Calculated properties

crystal & space group & system & theory & remark & result & measured \\
\hline
InSe(100) surface & Pnnm, No. 58 & top layer Se, then In and Se, from the bulk band edges & r2SCAN+rVV10 & - & electron affinity 5.57 eV & InSe (layered, R3m): electron affinity 4.45 eV (few layers) \\
gillespite I (FeBaSi4O10) & - & neutral O vacancy defect (Vac(O)), 8f site at (0.53, 0.47, 0.25), O-rich conditions & r2SCAN+U & - & change of net moment 0.0 μB & - \\
Ge4Se3S & P-1 & Ta on Ge's site, site 2i at 0.24 0.62 0.62, in the growth that favours it most & r2SCAN+rVV10 with HSE06 band edges & - & formation energy with Fermi level at valence band top (charge +3) 2.12 eV; formation energy with Fermi level at valence band top (charge +2) 2.12 eV; formation energy with Fermi level at valence band top (charge +1) 2.49 eV; formation energy with Fermi level at valence band top (charge 0) 3.15 eV; formation energy with Fermi level at valence band top (charge -1) 4.12 eV; formation energy with Fermi level at valence band top (charge -2) 5.36 eV & - \\
Ta3N5 & Cmcm, No. 63 & Ta vacancy defect (Vac(Ta)), 4c site at fractional coordinates (0, 0.2, 0.25), chemical potentials from the compound's predicted decomposition products & r2SCAN with HSE06 band edges & - & formation energy with Fermi level at valence band top (charge +1) 4.92 eV; formation energy with Fermi level at valence band top (charge 0) 6.30 eV; formation energy with Fermi level at valence band top (charge -1) 8.43 eV; formation energy with Fermi level at valence band top (charge -2) 10.20 eV; formation energy with Fermi level at valence band top (charge -3) 11.37 eV; formation energy with Fermi level at valence band top (charge -5) 14.20 eV & - \\
rocksalt PbSe & Fm-3m, No. 225 & Se antisite on the Pb site (Se(Pb)), Δμ at the growth limit of lowest defect ΔHf & r2SCAN+rVV10 with HSE06 band edges & further charges may be stable & formation energy with Fermi level at valence band top (charge +2) 1.14 eV; formation energy with Fermi level at valence band top (charge +1) 1.15 eV; formation energy with Fermi level at valence band top (charge 0) 1.11 eV; formation energy with Fermi level at valence band top (charge -2) 1.34 eV & - \\
Sn2ZnCdCu4S8(102) surface & P-42m, No. 111 & top layer Cu2CdSnS4, then S & DFT-r2SCAN & - & work function 5.43 eV & - \\
wurtzite-derived Mg2SbN3 & Cmc21, No. 36 & substitutional Li on the Mg site (Li(Mg)) & r2SCAN with HSE06 band edges & further charges may be stable & zero phonon line (electron capture at charge 0) 1.68 eV; relaxation energy (electron capture at charge 0) 0.61 eV; mean phonon energy (electron capture at charge 0) 57 meV; lower bound on the Huang Rhys factor (electron capture at charge 0) 10.6; classical barrier to nonradiative capture (electron capture at charge 0) 0.47 eV; emission peak if radiative (electron capture at charge 0) 1.07 eV & - \\
Mo2Sr5N7 & P-1, No. 2 & substitutional S on the N site (S(N)), crystallographic site 2i, (x, y, z) = (0.47, 0.35, 0.42) & DFT-HSE06 & further charges may be stable & transition level above valence band (+1/0) 1.50 eV; transition level below conduction band (+1/0) 0.59 eV & - \\